Computed values

Crystal  Space group  Case  Functional  Remark  Result  lab value
monoclinic Ba3CaTe4  P2/c  neutral interstitial Ba (Ba_i), 32-atom supercell  SOGGA11  -  calculated largest energy gap near the Fermi level 1.521 eV; calculated occupied-unoccupied gap 0.000 eV  -
beta-MgMoO4  -  substitutional Bi on the Mo site (Bi_Mo) (site 1 of 2), sublattice concentration 1/4  DD-RSH-CAM  doubtful  calculated largest energy gap near the Fermi level 3.238 eV  undoped MgMoO4 (C2/m): band gap 4.97 eV (single crystal, optical absorption edge)
monoclinic SrRuP2O8  C2/m  -  HSE06  doubtful  calculated largest energy gap near the Fermi level 1.973 eV  -
tetragonal Mg2SiTe4  I-42m  -  HSE03  -  calculated largest energy gap near the Fermi level 2.201 eV; calculated occupied-unoccupied gap 2.201 eV  -
ferroelectric LiNbO3  R3c  -  HSE06  -  calculated largest energy gap near the Fermi level 5.032 eV; calculated occupied-unoccupied gap 5.032 eV  band gap 4.0 eV (trigonal)
geikielite (MgTiO3)  R-3  -  r2SCAN+rVV10  -  calculated largest energy gap near the Fermi level 4.064 eV; calculated occupied-unoccupied gap 4.064 eV  band gap 3.7 eV (geikielite)
triclinic Ga5Al2Sb7  P1  -  r²SCAN  -  calculated largest energy gap near the Fermi level 0.906 eV; calculated occupied-unoccupied gap 0.906 eV  -
monoclinic AlNbO4  P2  substitutional Ta on the Nb site (Ta_Nb) (site 2 of 2), with 16.7% tantalum  HSE06  -  calculated largest energy gap near the Fermi level 4.806 eV; calculated occupied-unoccupied gap 4.806 eV  -
monoclinic InAl5As5Sb  Cm  neutral vacancy on the Al sublattice (V_Al) (site 4 of 5), 36-atom supercell  r²SCAN  -  calculated largest energy gap near the Fermi level 1.166 eV; calculated occupied-unoccupied gap 0.000 eV  -
BeCd3S4  P-43m  Bi substituting for S, 1 in 16  SOGGA11-X  -  calculated largest energy gap near the Fermi level 1.550 eV; calculated occupied-unoccupied gap 0.000 eV; cell spin magnetic moment 1 μB; largest local magnetic moment (spin contribution) 0.333 μB  -
trigonal MgO  P3m1  -  r²SCAN  -  calculated largest energy gap near the Fermi level 4.282 eV; calculated occupied-unoccupied gap 4.282 eV  MgO (Fm-3m): band gap 7.8 eV
rhombohedral Rb2Sn2O3  R-3m  -  PBEsol  -  calculated largest energy gap near the Fermi level 0.950 eV; calculated occupied-unoccupied gap 0.950 eV  -